Computed values

formula; symmetry; case; method; result; lab value
Ti₂RuIrO₈; Cmm2; -3% uniaxial strain parallel to [010]; LDA; "density of states within about 0.4 eV of the Fermi level 0.443 states/eV per atom; largest spin moment on one atom 0.000 μB"; -
ZrMo3Se3Te5; Pm; -; r²SCAN; density of states within about 0.4 eV of the Fermi level 0.426 states/eV per atom; -
Mo₂Si₅C₇; R3m; at a pressure of 4 GPa; GGA-PBEsol; density of states within about 0.4 eV of the Fermi level 0.266 states/eV per atom; -
scandium monoselenide (ScSe); P3̄m1; biaxially strained by +1% in the (0001) plane; PBE+D3(BJ); "density of states within about 0.4 eV of the Fermi level 0.464 states/eV per atom; energy relative to the unstrained cell 1.535 meV/atom; mean in-plane stress, positive in tension 1.157 GPa"; -
WVO₄; Cmmm; NSP calculation; GGA-PBEsol; density of states within about 0.4 eV of the Fermi level 0.616 states/eV per atom; -
Si7C6Ge; Imm2; -0.8% uniaxial strain along [001]; LDA; density of states within about 0.4 eV of the Fermi level 0.069 states/eV per atom; -
Ti8Mo4CN3; P-3m1; on the lattice of Zr8Mo4CN3; r²SCAN; density of states within about 0.4 eV of the Fermi level 1.110 states/eV per atom; -
Sb₃Al₃P₅As; Pmm2; -; r²SCAN; density of states within about 0.4 eV of the Fermi level 0.354 states/eV per atom; -
brunogeierite (GeFe₂O₄); -; biaxially strained by -1.2% in the (110) plane; GGA-PBEsol; "density of states within about 0.4 eV of the Fermi level 0.451 states/eV per atom; spin polarisation near the Fermi level -98.87 %; largest spin moment on one atom 3.571 μB; energy relative to the unstrained cell 2.237 meV/atom; mean in-plane stress, positive in tension -2.778 GPa"; GeFe2O4 (Fd-3m): ordered moment = 3 μB (for Fe, give or take 0.1, in a non-coplanar order with six propagation vectors, by neutron diffraction, on a single crystal)
Au4In7Bi; Amm2; -; r²SCAN; density of states within about 0.4 eV of the Fermi level 0.319 states/eV per atom; -
HfNi₃; R3̄m; -; WC; density of states within about 0.4 eV of the Fermi level 0.270 states/eV per atom; -
TaMo₃S₄Se₄; P3m1; biaxially strained by +2% in the (0001) plane; r²SCAN; density of states within about 0.4 eV of the Fermi level 0.199 states/eV per atom; -
WVSe4; P21/c; no spin; r2SCAN+rVV10; density of states within about 0.4 eV of the Fermi level 0.691 states/eV per atom; -
LaCrGe₃; P6₃/mmc; ferromagnetic order; r²SCAN; "density of states within about 0.4 eV of the Fermi level 0.378 states/eV per atom; spin polarisation near the Fermi level 18.46 %; largest spin moment on one atom 2.189 μB"; LaCrGe3 (P63/mmc): ordered moment = 1.22 μB (for Cr, by neutron diffraction)
CaZn₂; P6/mmm; -; LDA; density of states within about 0.4 eV of the Fermi level 0.600 states/eV per atom; -
Pd₅CuSn₆; P3̄m1; using the Au₅CuSn₆ cell parameters; GGA-PBE; density of states within about 0.4 eV of the Fermi level 0.537 states/eV per atom; -